{"formula": "Cu2RuY3", "sg": "P-3m1", "xc": "DFT (r2SCAN)", "formation energy [eV per atom]": -0.3}
{"formula": "In2PdLa", "sg": "Cmcm", "xc": "DFT (r2SCAN)", "density ρ [g cm⁻³]": 8.26, "energy above the lowest-energy combination of other phases [meV per atom]": 4, "cohesive energy Ec [eV per atom]": 3.98, "total DOS at the Fermi energy [per eV per atom]": 0.79}
{"formula": "Zr2S3", "sg": "Fddd", "xc": "DFT (r2SCAN)", "magnetic moment per atom [μB per atom]": 0.0}
{"formula": "Gd2MoO6", "sg": "C2/c", "xc": "r²SCAN+U, with HSE06's ε∞", "highest zone-centre vibrational frequency including the LO shift [cm⁻¹]": 880}
{"formula": "AlNbO4", "sg": "P2/c", "xc": "DFT (r2SCAN)", "r2SCAN electronic dielectric constant": 4.63}
{"formula": "CoS2C2N2", "sg": "C2/m", "xc": "DFT (r2SCAN)", "site magnetic moment (max.) [μB]": 2.38, "saturation magnetization [T]": 0.00, "ferromagnetic stabilization energy relative to the lowest competing magnetic order [meV per magnetic atom]": -5, "expt.": "ordered moment = 3.02 μB (for Co, 1.5 K, neutron powder diffraction)"}
{"formula": "HgPt4Sc5", "sg": "R-3m", "xc": "DFT (r2SCAN)", "magnetic moment per atom [μB per atom]": 0.0}
{"formula": "Pt7SnGe2", "sg": "I4/mmm", "xc": "DFT (r2SCAN)", "modulus of rigidity [GPa]": 58, "Young's modulus E [GPa]": 160}
{"formula": "BaGe4O9", "sg": "P321", "case": "wavelength: 193, thickness: 2000, diameter: 50, bias: 3, gap: HSE06, bands: semilocal, shift: 0.98", "xc": "AMSET (on r²SCAN's bands)", "remark": "with an input set by hand", "electron drift mobility in the photodiode [cm2/V·s]": 33.4, "hole drift mobility in the photodiode [cm2/V·s]": 1.0}
{"formula": "Co3Fe2Mn(11-20)", "sg": "P-3m1", "xc": "DFT (r2SCAN)", "vacuum work function [eV]": 4.8}
{"formula": "SrNb6O16", "sg": "Cm", "xc": "r²SCANh", "ion-clamped dielectric constant": 4.85, "wavenumber of the lowest optical phonon at the Γ point [cm⁻¹]": 64, "highest zone-centre vibrational frequency including the LO shift [cm⁻¹]": 958}
{"formula": "AuPt3B", "sg": "P-62m", "xc": "DFT (r2SCAN)", "formation energy [eV per atom]": -0.2}
{"formula": "Sc3GeTe2(01-12)", "sg": "R-3m", "xc": "DFT (r2SCAN)", "surface energy per unit area [J/m2]": 0.8}
{"formula": "Ag2MnSiS4", "sg": "I-4", "case": "(110) surface", "xc": "DFT (r2SCAN)", "surface energy per unit area [J/m2]": 0.6}
{"formula": "TlSc", "sg": "P4/mmm", "xc": "DFT (r2SCAN)", "remark": "the magnetic order is undecided", "magnetic moment per atom [μB per atom]": 0.0}
{"formula": "Tc2VTi(210)", "sg": "Fm-3m", "xc": "DFT (r2SCAN)", "vacuum work function [eV]": 4.0}
{"formula": "stannite-type InZn2CuS4", "xc": "hybrid DFT (HSE06)", "calculated electronic band gap [eV]": 2.0}
{"formula": "zircon ThGeO4", "xc": "DFT (r2SCAN)", "largest principal value of the r2SCAN BTE lattice thermal conductivity tensor at 300 K [W m-1 K-1]": 12.19}
{"formula": "Bi4ZnLa2", "sg": "P-4m2", "xc": "r²SCAN, for the best-conducting or the mean polarisation", "remark": "above a zero of ε1 at 1.45 eV that is too damped to count", "lowest plasmon energy (best-conducting or mean polarization) [eV]": 13.08}
{"formula": "Zn2Ge2AsP3", "sg": "C2", "xc": "TASK", "calculated smallest vertical gap minus fundamental gap at the TASK level [eV]": 0.34}
{"formula": "Ga3Ba3N5", "sg": "C2/c", "case": "temperature: 300", "xc": "Boltzmann equation in PBEsol", "average fractional linewidth Γ/ω at T = 300 K from the phonon BTE with PBEsol force constants [%]": 2.49, "fraction of lattice thermal conductivity due to wave-like tunneling at 300 K from the Boltzmann transport equation with PBEsol [%]": 28.84}
{"formula": "Ti3Al2O", "sg": "P4132", "case": "(110) surface", "xc": "DFT (r2SCAN)", "vacuum work function [eV]": 4.0}
{"formula": "CsCl-type CaTl", "sg": "Pm-3m", "xc": "r²SCAN+rVV10", "K0 [GPa]": 39}
{"formula": "SnCoTh", "sg": "P-62m", "xc": "DFT (r2SCAN)", "density ρ [g cm⁻³]": 10.80, "energy above the lowest-energy combination of other phases [meV per atom]": -3, "cohesive energy Ec [eV per atom]": 5.08, "total DOS at the Fermi energy [per eV per atom]": 0.27}